formula	symmetry	system	measured	theory	result
orthorhombic Hg1 Mg2 Te3	Cmc2_1	-	-	r2SCAN with the gap of HSE06, with independent particles	highest principal refractive index n_max (1550 nm) 2.60
Ti4C3S	P63/mmc	-	-	r2SCAN+rVV10, from the optical spectrum	plasma frequency ωp of the free electrons 2.10 eV
orthorhombic Cl2 K1 O4 Sb3	Amm2	-	-	r2SCAN+rVV10	G 29 GPa; Young's modulus 73 GPa
tetragonal Pd12 Y3 Zr1	P4/mmm	-	-	r2SCAN meta-GGA	electrical resistivity due to phonon scattering at 300 K in the direction of highest conductivity (r²SCAN plus any spin-orbit coupling correction) 8.51 μΩ cm
orthorhombic Nb6 O16 Sr1	Amm2	-	-	MPB, on r2SCAN with the gap of HSE06	minimum center-to-center spacing of two waveguides at a wavelength of 450 nm 504 nm
La3Au3Sb4	I-43d	-	-	r2SCAN meta-GGA	ΔEf -1.09 eV/atom
hexagonal Al1 Si1 Sr1	P-6m2	-	-	Meep, on r2SCAN	365 nm extinction ratio as a wire-grid polarizer 34.2 dB; wire-grid polarizer transmittance at 365 nm 64 %
PrMg4Ga2	Cmmm	-	-	r2SCAN meta-GGA	ΔEf -0.35 eV/atom
triclinic K1 Sb2 Se4	P-1	-	-	r2SCAN+rVV10	volume per atom 29.1 A^3/atom
K2MgSnTe4	I-42m	-	-	r2SCAN+rVV10	calculated band-gap energy 1.22 eV
cubic Ba1 Cd1	Pm-3m	-	-	r2SCAN meta-GGA	volume per atom 38.1 A^3/atom
trigonal Ba1 Mn1 O6 Te1	P312	-	-	r2SCAN meta-GGA	Debye velocity vD 3.28 km/s; maximum sound velocity over all directions 6.57 km/s; speed of the slowest acoustic mode in its slowest direction 2.33 km/s; polycrystalline acoustic impedance 29.7 MRayl; minimum lattice thermal conductivity at 300 K (Cahill model) 0.95 W m-1 K-1
orthorhombic Bi2 O3	Pccn	-	volume 17.62 Å³/atom (293 K, diffraction)	HSE06 hybrid DFT	volume per atom 19.2 A^3/atom
half-Heusler TiPtSn	-	-	-	r2SCAN+rVV10	density 10.22 g/cm3; signed distance to the hull of all other phases (positive above) -245 meV/atom; cohesive energy Ec 5.73 eV/atom
Sc3Pt2In3	P-62m	-	-	r2SCAN meta-GGA	intermediate principal plasma energy normalized to the largest 0.55; flat-surface solar absorptance 38 %; visible light transmission (VLT) at 10 nm film thickness 25 %; plasmonic figure of merit −ε′/ε″ at 633 nm 0.31; reflectance at 633 nm 62 %; polarization contrast in reflectance at 633 nm 6 points
hexagonal As3 Ba5 O13	P6_3/m	-	-	r2SCAN, with HSE06's ε∞	εs 10.1
monoclinic F5 Rb1 Th1	P2_1/c	-	-	r2SCAN meta-GGA	magnetization M 0.00 μB/atom
Cu2ZnGeTe2S2	Pmn21	-	-	r2SCAN with independent particles and HSE06's gap	spread in the absorption edge across light polarizations 0.19 eV; electronic contribution to the relative permittivity at the independent-particle level 8.78; theoretical maximum solar cell efficiency for a film 500 nm thick 23.1 %; absorption coefficient at 589 nm 8.56 per μm
Cu3Ga	Fm-3m	-	-	r2SCAN meta-GGA	magnetization M 0.00 μB/atom
LaNi3Ge2	P63/mmc	-	-	r2SCAN meta-GGA	transport spin polarisation Pt (negative for minority spin) 0.00 %; lowest intraband plasma frequency over all polarization directions 3.77 eV; largest principal plasma frequency 5.03 eV; resistivity–mean free path product 11.6 10⁻¹⁶ Ω m²; ρ0λ along the optimal transport axis 10.0 10⁻¹⁶ Ω m²; ρ0λ along the worst transport axis 17.4 10⁻¹⁶ Ω m²
ScIn3S6	R3	-	-	derived from AMSET without the carriers' screening of phonons (r2SCAN's bands fitted to HSE06's, with spin-orbit coupling), and from the phonons' Boltzmann equation (r2SCAN+rVV10)	p-type zT_max at 900 K with κ_lat extrapolated from 300 K 0.563
monoclinic Li1 O10 V4	Pm	temperature: 300, grain: 50	-	Boltzmann equation in r2SCAN+U	average phonon linewidth-to-frequency ratio at 300 K from the Boltzmann transport equation with r2SCAN+U 18.79 %
monoclinic ordered Sc3Te0.5Se1.5	P2_1/m	-	-	GGA-PBEsol	density 4.90 g/cm3; signed distance to the hull of all other phases (positive above) 82 meV/atom; D(EF) 0.57 per eV per atom
HfNiAg	I4mm	-	-	G0W0 from r2SCAN	excited-electron lifetime at 2 eV from one-shot GW 9.6 fs; single-shot GW inelastic MFP of excited electrons at 2 eV 3.1 nm; single-shot GW inelastic MFP of excited electrons at 5 eV 0.6 nm; hot-hole lifetime at 2 eV (G0W0) 7.1 fs; inelastic scattering length of holes at 2 eV in the G0W0 approximation 0.9 nm
orthorhombic Ba1 Ca1 Mg1 P2	Cmc2_1	-	-	Boltzmann equation in r2SCAN+rVV10	relative coherence contribution to the lattice thermal conductivity at 300 K (BTE, r2SCAN) 5.23 %; ratio of maximum to minimum directional lattice thermal conductivity at 300 K from the Boltzmann transport equation with the r2SCAN functional 1.84; κ_lat along the lowest-conductivity axis (T = 300 K, BTE, r²SCAN) 1.84 W m-1 K-1; average frequency-normalised phonon linewidth at 300 K (Boltzmann transport, r2SCAN) 1.64 %; direction-averaged lattice thermal conductivity κL at 300 K from dispersion-corrected r2SCAN 2.64 W m-1 K-1
tetragonal O4 Th1 Ti1	I4_1/amd	-	-	HSE06 hybrid DFT	calculated band-gap energy 5.56 eV
rhombohedral F6 Pd1 Sn1	R-3	-	-	Boltzmann equation in r2SCAN	relative coherence contribution to the lattice thermal conductivity at 300 K (BTE, r2SCAN) 5.29 %; average frequency-normalised phonon linewidth at 300 K (Boltzmann transport, r2SCAN) 3.31 %
CdZn4Te5	P3m1	-	-	HSE06 hybrid DFT	calculated direct gap Eg^dir 1.81 eV
Zr3Al	I4/mmm	-	-	r2SCAN meta-GGA	K0 99 GPa
tetragonal As1 Na1 Zn1	P4/nmm	-	-	HSE06 hybrid DFT	magnetization M 0.00 μB/atom
orthorhombic Ca3 Nb1 O6	Cmc2_1	-	-	r2SCAN, with HSE06's ε∞	highest zone-centre vibrational frequency including the LO shift 845 1/cm
orthorhombic B1 Nb1 Ta1	Cmcm	-	-	r2SCAN+rVV10	density 11.59 g/cm3; signed distance to the hull of all other phases (positive above) 37 meV/atom; cohesive energy Ec 7.72 eV/atom; D(EF) 0.50 per eV per atom